Calculations on Ba2ScRuO6 (Fm-3m) with rSCAN (remark: not the ground state) yield a maximum atom-resolved spin moment of 2.011 Bohr magnetons. In the lab, it shows an ordered moment of 2.04 μB (for Ru, 3 K, neutron powder diffraction).

With PBEsol, we obtain for Lu₁₀CuAu (I4/mmm) (uniaxial strain ∥ [001]: -1.2%) (remark: without LO-TO splitting) a highest Γ-point phonon frequency of 117 cm⁻¹.